Simulation summary

1. cubic PrBi [Fm-3m, no. 225]: r²SCAN (remark: 4f moments left out) total magnetic moment per atom 0.00 μB/atom
2. Ag2In2SeS3 [C2]: r2SCAN+rVV10 formation energy from the elements -0.54 eV/atom
3. orthorhombic FeCoB [Fmmm, no. 69]: r²SCAN rigidity modulus 148 GPa, tensile modulus 375 GPa
4. ilmenite-type ZnGeO3 [R-3]: PBE0 formation energy from the elements -1.65 eV/atom
5. tetragonal HfFe4P2 [P42/mnm, no. 136]: r²SCAN volume 12.7 Å³/atom
6. monoclinic Cd3V2O8 [P21, no. 4], (100) surface plane: r²SCAN E_surf 0.76 J/m^2
7. monoclinic Mg2As2O7·2H2O [P21/c, no. 14]: r²SCAN volume 10.3 Å³/atom; vs experiment: volume 10.29 Å³/atom (296 K, diffraction)
8. sulvanite Cu3VS4, (211) surface plane: r²SCAN (remark: may be polar) E_surf 0.73 J/m^2
9. tetragonal Cd4Te2SeS [I-42m, no. 121], Va_Cd[0]: r2SCAN+rVV10 total magnetic moment change ΔM upon vacancy formation 0.00 μ_B
10. triclinic AgZn3InS5 [P1, no. 1], C_i: r2SCAN, against HSE06's band edges donor ionisation energy (EC − ED) 1.31 eV, defect acceptor level above the valence band edge 1.73 eV, depth of the defect's deepest level from the nearer band edge 1.10 eV
11. antiperovskite MgCo3C [Pm-3m, no. 221], (100) surface plane: RPBE RPBE adsorption energy of N -1.29 eV
12. tetragonal Ni5Ir4 [I4/mmm, no. 139], (301) surface plane: r²SCAN vacuum work function 5.26 eV
13. hexagonal LaNiI [P63/mmc, no. 194]: r2SCAN+rVV10 density 6.15 g cm⁻³, E_hull (compound itself excluded from the hull) 39 meV/atom, cohesive energy 4.49 eV/atom, total density of states (TDOS) at EF 0.79 per eV per atom
14. monoclinic ZrTi4N [C2/c, no. 15], isolated Si solute atom: r²SCAN Si solution energy E_sol -1.32 eV, solution energy of Si referenced to its chemical potential at saturation 1.15 eV, ΔV_rel(Si) -11.0 Å^3
15. orthorhombic In2Ga3As3S3 [Pmm2, no. 25]: HSE06 computed VBM–CBM gap 1.63 eV
16. monoclinic AgCdInS3 [Cm, no. 8]: HSE06 with spin-orbit coupling where it matters, averaged at 300 K, over all directions ⟨mh*⟩ (HSE06) 0.77 m_0